Calculated properties

CaAl$_{2}$ (I4/mmm, #139) by GGA-PBEsol => cell volume per atom 21.7 Å³/atom [observed: CaAl2 (Fd-3m): volume 21.49 Å³/atom (diffraction)]
ZrCoH$_{3}$ (zirconium cobalt hydride) (Cmcm, #63) by GGA-PBE => cell volume per atom 7.9 Å³/atom
In$_{4}$AsSb$_{3}$ (P$\bar{4}$m2, #115), under 3 GPa by PET-OMAD-S (machine-learned potential) => cell volume per atom 31.0 Å³/atom
NaVAs$_{2}$O$_{7}$ (C2, #5) by PBE+U => cell volume per atom 12.9 Å³/atom
SrHfO$_{3}$ (strontium hafnate) (P4/mbm, #127), -3% (110) biaxial strain by GGA-PBEsol => cell volume per atom 13.0 Å³/atom
Fe$_{2}$Co$_{3}$Ga (P4/mmm, #123), +3% (100) biaxial strain by PET-OMat-S (machine-learned potential) => cell volume per atom 12.0 Å³/atom
Ba$_{4}$SbNbS$_{8}$ (C2/m, #12) by SevenNet-l3i5 (machine-learned potential) => cell volume per atom 28.6 Å³/atom
Al$_{3}$As$_{2}$Sb (P3m1, #156) by RPBE => cell volume per atom 26.5 Å³/atom
Ir$_{7}$Pt (Cmmm, #65), +1.2% (010) biaxial strain by vdW-DF-C09 => cell volume per atom 14.5 Å³/atom
SrCr$_{2}$B$_{2}$O$_{7}$ (C2, #5) by PBE+U => cell volume per atom 15.0 Å³/atom
Pt$_{2}$BC$_{2}$ (I4/mmm, #139) by RPBE => cell volume per atom 10.9 Å³/atom
NbP (niobium phosphide) (I4$_{1}$md, #109) by PET-OMat-S (machine-learned potential) => cell volume per atom 16.2 Å³/atom
RuCo$_{3}$Si$_{8}$ (R$\bar{3}$m, #166), under 2.5 GPa by PET-OMAD-S (machine-learned potential) => cell volume per atom 12.9 Å³/atom
TaNbRu$_{5}$Co (Immm, #71), uniaxial strain ∥ [100]: +1.5% by GGA-PBE => cell volume per atom 14.5 Å³/atom
ZnHfO$_{3}$ (Cm, #8) by GGA-PBE => cell volume per atom 12.4 Å³/atom
CdZn2S3 (Imm2), -0.5% biaxial strain in the (100) plane by GGA-PBEsol => cell volume per atom 21.1 Å³/atom
Mg$_{2}$Zn$_{2}$S$_{3}$Se (P3m1, #156) by PET-OMat-S (machine-learned potential) => cell volume per atom 22.5 Å³/atom
TiSiC$_{2}$ (P3m1, #156), P3m1 site ordering, fraction of unlike pairs = 12% by GGA-PBEsol => cell volume per atom 11.6 Å³/atom
wurtzite ZnTe (P63mc), +1.6% biaxial strain in the (0001) plane by GGA-PBE => cell volume per atom 30.2 Å³/atom [observed: unstrained ZnTe (P63mc): volume 27.59 Å³/atom (diffraction)]
InGaAsSb (Pm, #6) by GGA-PBE => cell volume per atom 29.9 Å³/atom
CoAgCu2Al6 (P3m1), +0.8% uniaxial strain along [0001] by SevenNet-l3i5 (machine-learned potential) => cell volume per atom 15.5 Å³/atom
NbMoCN (P3m1, #156), -2.4% (0001) biaxial strain by GGA-PBE => cell volume per atom 10.4 Å³/atom
LiGaO$_{2}$ (lithium gallate) (Pna2$_{1}$, #33) by GGA-PBEsol => cell volume per atom 10.8 Å³/atom [observed: volume 10.75 Å³/atom (diffraction)]
AlB2-type TiB2 (P6/mmm), at 4 GPa by GGA-PBE => cell volume per atom 8.4 Å³/atom [observed: TiB2 (P6/mmm) at ambient pressure: volume 8.59 Å³/atom (diffraction)]
LaYScAlO$_{6}$ (R3, #146), +1.6% (10$\bar{1}$0) biaxial strain by PET-MAD-S 1.6 (machine-learned potential) => cell volume per atom 12.0 Å³/atom
Cs$_{2}$Pt$_{3}$S$_{2}$Se$_{2}$ (Fmm2, #42), +2% (001) biaxial strain by PET-OMAD-S+D3(BJ) (machine-learned potential) => cell volume per atom 25.5 Å³/atom
AgBiNb$_{2}$O$_{6}$ (Pmm2, #25) by GGA-PBEsol => cell volume per atom 12.5 Å³/atom
Pt$_{2}$Cu$_{3}$ (I4/mmm, #139) by EAM (force field) => cell volume per atom 12.9 Å³/atom
germanium-III by Tersoff (force field) => cell volume per atom 21.8 Å³/atom [observed: volume 20.45 Å³/atom (diffraction)]
CrNbS2O10 (P4) by CHGNet 0.3.0 (machine-learned potential) => cell volume per atom 11.8 Å³/atom
TiNbCo$_{4}$ (F$\bar{4}$3m, #216), -3% (110) biaxial strain by PET-MAD-S 1.6 (machine-learned potential) => cell volume per atom 11.6 Å³/atom
Cd3Br4Cl2 (P-1), -2.4% biaxial strain in the (100) plane by DFT-LDA => cell volume per atom 25.6 Å³/atom